Calculated properties

CuSnSeS2 (C2/m), on the lattice of PdSnSeS2 by rVV10 (remark: without LO-TO splitting) → highest zone-center phonon frequency 331 cm⁻¹
BaSr3SbBr5 (Imm2, No. 44), (010) in-plane biaxial strain of -2.4% by BEEF-vdW → energy relative to the unstrained cell 6.858 meV/atom, mean in-plane stress, positive in tension -1.175 GPa
epsilon-Au3In, (001) in-plane biaxial strain of +0.75% by MACE-MPA-0 (machine-learned potential) → energy relative to the unstrained cell 0.441 meV/atom, mean in-plane stress, positive in tension 0.491 GPa
Heusler ScPd2Sn (Fm-3m, No. 225), uniaxial [001] strain of +2% by r2SCAN meta-GGA → resistivity from phonons at 300 K (in the basal plane) 49.64 μΩ cm, resistivity from phonons at 300 K (along c) 46.38 μΩ cm, electron-phonon coupling constant λ 0.777, electrons' mean free path at 300 K 3.596 nm [lab value: unstrained ScPd2Sn (Fm-3m): electron–phonon coupling constant 0.52 (polycrystal, by McMillan's formula, inverted McMillan formula from Tc and the Debye temperature); unstrained ScPd2Sn (Fm-3m): resistivity 86.38 μΩ cm (polycrystal, 300 K, ac van der Pauw four-probe)]
Ti2VC2 (R-3m) by r2SCAN meta-GGA → density of states within about 0.2 eV of the Fermi level 0.740 states/eV per atom, Drude plasma energy (mean over directions) 3.701 eV, Drude plasma energy (in the basal plane) 3.793 eV, Drude plasma energy (along c) 3.509 eV, resistivity times mean free path, ρλ (mean over directions) 10.99 10⁻¹⁶ Ω m², resistivity times mean free path, ρλ (in the basal plane) 9.982 10⁻¹⁶ Ω m²
Zr2N2Se (P63/mmc), at 12 GPa by DFT-LDA → volume 13.8 Å³ per atom
CsKMg2Sb2 (P4mm, No. 99) by vdW-DF2 → volume 37.3 Å³ per atom
delafossite LaCuO2, uniaxial [11-20] strain of +3% by SCAN0 → calculated smallest direct gap 4.776 eV, energy relative to the unstrained cell 5.919 meV/atom, uniaxial stress, positive in tension 3.815 GPa
ruthenium tetraphosphide (P2_1/c, No. 14), with the lattice vectors of CdP4 by PET-OMAD-S (machine-learned potential) → lowest optical phonon at the zone centre (negative if imaginary) -102.7 cm⁻¹
RbIrS2 (P-3m1), on the lattice of KIrS2 by r2SCAN meta-GGA (remark: without LO-TO splitting) → highest zone-center phonon frequency 362 cm⁻¹
Ni2Al (I4/mmm, No. 139) by BLYP → calculated band gap 0.00 eV
Zr4CO3 (P2/m, No. 10) by DFT (PBEsol) → lowest optical phonon at the zone centre (negative if imaginary) 144.1 cm⁻¹, electron-phonon coupling constant λ 0.386, electrons' mean free path at 300 K 6.182 nm
RbLi2YCl6 (R-3, No. 148), shear strain of +1.8% between the [0001] and [1-100] directions by TPSSh → calculated band gap 6.36 eV
LiAgTe (Cmme) by r2SCAN meta-GGA → volume 27.0 Å³ per atom
ZnPb3S4 (C2/m, No. 12) by r2SCAN meta-GGA (remark: doubtful: it relaxed to a cell whose proportions differ from the given one's by over 8%) → bulk modulus 27 GPa
Si3C (P-3m1, No. 164), uniaxial [11-20] strain of +3% by r2SCAN meta-GGA → mean transverse strain -0.603 %